Simulation summary

Within r2SCAN, a neutral Ga antisite on the Si site (GaSi) in Ga2SiTa5 (Fmmm, no. 69) (32-atom simulation cell, with respect to the elemental phases) is found to have a formation enthalpy of 0.89 eV.

Within N12, double perovskite CoLa2O6Pt is found to have a largest on-site spin moment of 2.325 Bohr magnetons. When it is measured, the ordered moment is 2.8 μB (monoclinic double perovskite, for Co, 12 K, neutron powder diffraction).

Within HSEsol, a (001)-oriented film of Ir2Rh (about 11 Å thick, with gold in place of the outermost rhodium) is found to have a computed bandgap energy of 0.00 eV.

Within AM05, LaAuS2 (Pc) is found to have a computed widest band gap in the vicinity of the Fermi level of 1.638 eV and a computed ε(lowest unoccupied) − ε(highest occupied) of 1.638 eV.

Co substituting for Ta in Ta (Im-3m) (1 in 32) was studied in LDA (remark: doubtful), where its density of states N(E) averaged over approximately EF ± 0.4 eV equals 1.216 states/eV per atom.

Zr substituting for Hf (next to 10 Hf and 2 Si) in Hf8Si (I4/mmm) (1 in 24) was studied in r2SCAN, where its substitution energy E_sub equals -0.06 eV.

BaSr5S2Te2Se2 (Pm) was studied in PBEsol, where its longitudinal sound speed in the polycrystalline material equals 4.111 km s⁻¹, its polycrystalline transverse sound velocity equals 2.385 km s⁻¹ and its elastic Debye temperature θD equals 248.8 K.

Within r2SCAN, a neutral In vacancy defect (VIn) (site 1 of 2) in In2N4ScY (P2/m, no. 10) (cell size N_atoms = 32) is found to have a mean outward displacement of first-shell atoms from the defect site of 0.125 Å and a largest atomic shift in the host crystal of 0.169 Å.

The (010) surface of FePdSb4 (P21/c) (6.4 Å film) was studied in HSE06 (remark: doubtful: it includes the strain energy of another functional's geometry), where its γ_surf equals 0.64 J/m2.

Pt4Pd3Al (Fmmm) was studied in HSE06, where its density of states N(E) averaged over approximately EF ± 0.4 eV equals 0.720 states/eV per atom.

Within MACE-MPA-0 (machine-learned potential), Se at the As position (SeAs) in As2CaK2Mg (P-4m2, no. 115) (1 out of 8) is found to have a substitution energy E_sub of -0.98 eV.

Within PBEsol, the (100) Ge2Mn2Y surface (I4/mmm, no. 139) (5.8-Å-thick slab) is found to have a density of states N(E) averaged over approximately EF ± 0.2 eV of 0.831 states/eV per atom, a spin polarisation of the electronic states near the Fermi level of -19.84 % and a largest on-site spin moment of 2.778 Bohr magnetons.

Al2Cu2SSe2Te (P1, no. 1) was studied in MS2, where its mh* (harmonic average over directions) equals 0.471 m0.

Within HSEsol, the (100) surface of PtCuAl4 (C2/m) (6.7 Å film) is found to have a work function φ of 4.29 eV.

Sn substituting for Si (5-fold site) in Ba2Al4Si3Ge (C222) (1 in 9) was studied in r2SCAN+SOC (remark: doubtful: it includes the strain energy of another functional's geometry), where its substitution energy E_sub equals -0.20 eV.

Within HSEsol, rhombohedral LaFeO3 (R-3c) is found to have a net magnetic moment μ of 1.00 μB/atom. When LaFeO3 (orthorhombic perovskite, Pnma) is measured, the saturation moment per atom is 0.0088 μB (single crystal, in a saturating field, weak ferromagnetic moment of canted antiferromagnet).